Crystal	Space group	System	Theory	Remark	Result	measured
trigonal SnO2	P3221, trigonal	-	PBE	-	cell volume per atom 17.5 Å3/atom	SnO2 (P42/mnm): volume = 11.92 Å³/atom (diffraction)
Nb2W3S5Se5	Cm	sheet, 1 layer	PBE+D3(BJ)	-	computed lowest direct bandgap 0.223 eV	-
(100)-oriented monoclinic Pd4GeSi surface	C2/m, monoclinic	13.2 Å film	PBE	-	D(E) averaged from about 0.2 eV below to about 0.2 eV above E_F 0.278 states/eV per atom	-
Cd3SSeTe	Imm2	-	PBE	-	hole conductivity effective mass (directional harmonic mean) 0.153 mₑ	-
cubic CrH2	Fm-3m, cubic	substitutional Zr on the Cr site, 1 in 8	PBEsol	not the ground state	D(E) averaged from about 0.4 eV below to about 0.4 eV above E_F 0.571 states/eV per atom; spin polarisation near the Fermi level 13.74 %; net spin magnetization integrated over the cell 6.924 μB; highest spin moment of any atom 1.313 μB	-
monoclinic NbTa2C3	C2/m, monoclinic	substitutional P on the C site (site 2 of 2), 1 in 15	PBEsol	-	D(E) averaged from about 0.4 eV below to about 0.4 eV above E_F 0.344 states/eV per atom	-
rhombohedral MoSiC2	R3m, rhombohedral	neutral C-on-Mo antisite, 28-atom cell, from the pure elements	LDA	doubtful: it includes the strain energy of another functional's geometry	energy of formation 2.23 eV	-
tetragonal TiAg4S4	I-42m, tetragonal	-	PET-MAD-S 1.6 (machine-learned potential)	-	cell volume per atom 22.1 Å3/atom	-
(110)-oriented chalcopyrite ZnGeAs2 surface	-	7.9 Å film	LDA	-	CBM depth below vacuum 4.79 eV	ZnGeAs2 (chalcopyrite, I-42d): electron affinity = 4.2 eV
Hf2CN	P-3m1	(10-10) surface, 5.4 Å film	LDA	-	mean nearest-neighbour (NN) spacing 2.170 angstrom; geometric slab thickness excluding atomic radii 4.083 angstrom; shortest interatomic contact 2.148 angstrom	-
chalcopyrite BeSiAs2	I-42d, tetragonal	neutral Si-on-Be antisite, 32-atom cell, from the pure elements	r²SCAN+D3(BJ)	doubtful: it includes the strain energy of another functional's geometry	energy of formation 2.74 eV	-
monoclinic PtTiZr2Si4	Pm, monoclinic	-	MS2	doubtful: the average over energy may be far from the value at the Fermi level itself, and can even change the other way	D(E) averaged from about 0.4 eV below to about 0.4 eV above E_F 0.488 states/eV per atom	-